Calculated properties

We ran rVV10 on FeC2N2S2 (C2/m) (remark: not the ground state) and found that its ΔHf is 0.09 eV atom⁻¹. When YTlSSe (P-6m2) (-3.6% strain along [0001], no Poisson relaxation) is calculated with hybrid DFT (HSE06), the lowest optical phonon frequency at Γ (imaginary shown as negative) is 37.60 cm-1. We ran DFT (PBEsol) on the Ag-Zr-Zn compound Ag2Zr2Zn (I4/mmm) and found that its ΔHf is -0.14 eV atom⁻¹. We ran SevenNet-l3i5 (machine-learned potential) on BaMgOS (P63mc) (remark: without LO-TO splitting) and found that its highest optical phonon frequency at Γ is 599 cm-1. When Rb5AgO2Te (P4/mmm) is calculated with DFT (r2SCAN), the static dielectric constant κ is 7.2. We ran DFT (PBEsol) on Mg2GeO4 (Imma) (under 12 GPa) and found that its cell volume per atom is 9.6 A^3/atom. Experimentally, Mg2GeO4 (Fd-3m) at ambient pressure has a volume of 10.01 Å³/atom (diffraction). When zincblende GaN (F-43m) (+1.5% [111] uniaxial strain) is calculated with MS-B86bl, the cell volume per atom is 11.6 A^3/atom. Measurements on unstrained GaN (P63mc) find a volume of 11.52 Å³/atom (diffraction). We ran r2SCAN+rVV10 on BN (Fmm2) (+2% biaxial strain in the (010) plane) and found that its first-shell B bond distance (max.) is 1.473 Å and its strain perpendicular to the (010) plane is 0.205 %. When ordered GeS0.5Se1.5 (P-3m1) is calculated with HISS+SOC, the calculated smallest direct gap is 0.679 eV. When Ca3MoO6 (calcium molybdenum oxide) (R-3) is calculated with HSE12s, the elastic stiffness coefficient c33 is 171.5 GPa, the elastic stiffness coefficient c44 is 51.44 GPa, the ν (Hill average) is 0.299, the aggregate compressional wave velocity VP is 7.174 km/s, the shear sound speed (polycrystalline) is 3.842 km/s and the ΘD (elastic) is 535.0 K. We ran LDA (VWN) on TiNb2Mo2N5 (P3m1) and found that its N(E) within ~0.2 eV of EF is 0.407 states/eV per atom. We ran TM on the Sr-Ca-Cd compound SrCa2Cd (P4mm) (remark: doubtful: it includes the strain energy of another functional's geometry) and found that its ΔHf is -0.12 eV atom⁻¹. When SO3 (P21/c) ([001], [010] shear strain component = +1.5%) is calculated with SevenNet-l3i5+D3(BJ) (machine-learned potential), the lowest optical phonon frequency at Γ (imaginary shown as negative) is 34.71 cm-1. We ran DFT (LDA) on Cr2Ru3Ir3 (Fmmm) (remark: doubtful: it includes the strain energy of another functional's geometry) and found that its mixing enthalpy with respect to Pm-3m CrIr3 and Pm-3m CrRu3 is -14.10 meV atom⁻¹. When ordered CdS0.2Te0.8 (R3m) (+0.8% [1-100] uniaxial strain) is calculated with hybrid DFT (HSE06), the a-axis lattice constant is 4.570 Å, the lattice parameter c is 55.63 Å, the crystal density is 5.500 g/cm3, the ⟨dNN⟩ is 2.751 Å, the shortest center-to-vertex distance in the Cd coordination polyhedron is 2.549 Å and the first-shell Cd bond distance (max.) is 2.838 Å. When SbF3 (Ama2) is calculated with PET-OMAD-S+D3(BJ) (machine-learned potential) (remark: without LO-TO splitting), the highest optical phonon frequency at Γ is 536 cm-1. We ran BLYP on ZnSc2O4 (Fd-3m) and found that its conduction-band effective mass is 0.42 m_0. When the Ta-W-Al compound TaWAl2 (Pm) is calculated with PET-OMat-S (machine-learned potential), the ΔHf is -0.14 eV atom⁻¹. When Mg4ZnO5 (Immm) (at 4 GPa) is calculated with PET-OMAD-S (machine-learned potential), the cell volume per atom is 9.2 A^3/atom. We ran DFT (r2SCAN) on the Ta-Zn compound TaZn3 (Pm-3m) and found that its crystal density is 10.67 g/cm3, its ⟨dNN⟩ is 2.748 Å, its a-axis lattice constant is 3.886 Å and its average distance from the Zn site to its 12 nearest neighbors is 2.748 Å. We ran optB88-vdW on 1T-PtSe2 ([11-20], [0001] shear strain component = +0.75%) and found that its lowest optical phonon frequency at Γ (imaginary shown as negative) is 161.4 cm-1. We ran HSEsol on Cs2AgPBr6 (Fm-3m) and found that its calculated smallest direct gap is 2.253 eV. When Sc6Cr2InS3 (scandium chromium indium sulfide) (C2/m) is calculated with hybrid DFT (HSE06) (remark: not the ground state), the ΔHf is -1.01 eV atom⁻¹. When Cs2K2ZnP2 (cesium potassium zinc phosphide) (R-3m) is calculated with SOGGA, the conduction-band effective mass is 0.29 m_0.